DFT results

Ga<sub>2</sub>Al<sub>3</sub>O<sub>8</sub> (space group C2/m) (-2% (010) biaxial strain) was studied in DFT-r2SCAN, where its atomic volume equals 9.5 A^3/atom. SrCa<sub>2</sub>Zn<sub>2</sub> (space group Cmmm) was studied in HISS, where its atomic volume equals 33.2 A^3/atom. Within DFT-HSE06, NaAlS<sub>2</sub> (space group C2/c) is found to have an atomic volume of 22.7 A^3/atom. Within HSEsol, HfSc<sub>3</sub>Ir<sub>2</sub> (space group Fmm2) is found to have an atomic volume of 19.7 A^3/atom. Al5P4As (space group I-4m2) (-1.2% uniaxial strain along [100]) was studied in PET-OMAD-S (machine-learned potential), where its atomic volume equals 20.8 A^3/atom. LiOsF<sub>6</sub> (space group P312) was studied in DFT-HSE06, where its atomic volume equals 12.6 A^3/atom. CoBiS (space group Pmn2<sub>1</sub>) (+2.25% (010) biaxial strain) was studied in rev-vdW-DF2, where its atomic volume equals 18.6 A^3/atom. TeSe2 (space group R-3m) was studied in PET-OMAD-S+D3(BJ) (machine-learned potential) (remark: doubtful: it relaxed to a cell whose proportions differ from the given one's by over 8%), where its atomic volume equals 24.7 A^3/atom. Within Hartree-Fock, LuNbO<sub>4</sub> (space group Pban) is found to have an atomic volume of 12.1 A^3/atom. Within DFT-r2SCAN, CdZn<sub>2</sub>O<sub>3</sub> (space group P6<sub>3</sub>mc) is found to have an atomic volume of 13.2 A^3/atom. Within DFT-PBEsol, Bi<sub>2</sub>O<sub>3</sub> (space group R-3c) is found to have an atomic volume of 15.9 A^3/atom. Experimentally, Bi2O3 (P-421c) has a volume of 16.88 Å³/atom (diffraction). InGa<sub>5</sub>P<sub>6</sub> (space group R3) was studied in DFT (LDA), where its atomic volume equals 20.5 A^3/atom. AlAg<sub>2</sub> (space group I4/mmm) was studied in r²SCAN+SOC (remark: doubtful: it relaxed to a cell whose proportions differ from the given one's by over 8%), where its atomic volume equals 16.4 A^3/atom. B19 TiPd (+1.2% (100) biaxial strain) was studied in HSE12, where its atomic volume equals 15.5 A^3/atom. In the lab, unstrained TiPd (Pm-3m) shows a volume of 16.08 Å³/atom (diffraction). Within LAK, CsLiCdSe<sub>2</sub> (space group I-4m2) is found to have an atomic volume of 29.8 A^3/atom. VCrPt<sub>4</sub> (space group Pmmm) (-3% [010] uniaxial strain) was studied in SevenNet-l3i5 (machine-learned potential), where its atomic volume equals 14.5 A^3/atom. Within DFT-HSE06, Mg<sub>2</sub>ZnCd<sub>3</sub>S<sub>2</sub>Se<sub>4</sub> (space group P1) is found to have an atomic volume of 25.8 A^3/atom. ordered Ca<sub>2</sub>NCl<sub>0.5</sub>I<sub>0.5</sub> (space group P-6m2) (-2% [11-20] uniaxial strain) was studied in DFT-PBEsol, where its atomic volume equals 20.0 A^3/atom. Within rVV10, Sb2SeS3 (space group Cm) is found to have an atomic volume of 26.7 A^3/atom. Within DFT-r2SCAN, ordered Hf<sub>0.75</sub>Zr<sub>0.25</sub>O<sub>2</sub> (space group I-42m) is found to have an atomic volume of 11.0 A^3/atom. Within Tersoff (force field), wurtzite GaAs (space group P6<sub>3</sub>mc) is found to have an atomic volume of 22.6 A^3/atom. Experiment gives GaAs (F-43m) a volume of 22.59 Å³/atom (diffraction). Within DFT-PBEsol, SrPbBr<sub>3</sub>Cl (space group Pmm2) is found to have an atomic volume of 31.2 A^3/atom. MgZnO2 (space group Pmmn) was studied in MACE-MPA-0 (machine-learned potential), where its atomic volume equals 9.9 A^3/atom. TiCuGaAl (space group Pmmm) was studied in DFT-HSE06, where its atomic volume equals 14.5 A^3/atom. NiCuIn<sub>4</sub> (space group P4/mmm) was studied in r²SCAN+rVV10, where its atomic volume equals 19.8 A^3/atom. Within r²SCAN+D3(BJ), H<sub>4</sub>SnNCl<sub>3</sub> (space group R3) is found to have an atomic volume of 19.9 A^3/atom. YScCdAg (space group F-43m) was studied in PET-OMat-S (machine-learned potential), where its atomic volume equals 23.3 A^3/atom. Within DFT-PBEsol, β-SbO2 (space group C2/c) is found to have an atomic volume of 12.8 A^3/atom. In the lab, it shows a volume of 12.66 Å³/atom (diffraction). Within r²SCAN+SOC, ordered NbAs<sub>0.125</sub>P<sub>0.875</sub> (space group Cmm2) (+1.6% (010) biaxial strain) is found to have an atomic volume of 16.5 A^3/atom. pyrochlore Lu2Ti2O7 (space group Fd-3m) (at 4.5 GPa) was studied in MACE-MPA-0 (machine-learned potential), where its atomic volume equals 11.2 A^3/atom. Within DFT-PBEsol, ordered Ba<sub>0.25</sub>Sr<sub>0.75</sub>ZnIn (space group Pm) is found to have an atomic volume of 26.3 A^3/atom. Within HSEsol+SOC, Ru3RhSn8 (space group P422) (+1% biaxial strain in the (100) plane) is found to have an atomic volume of 19.1 A^3/atom.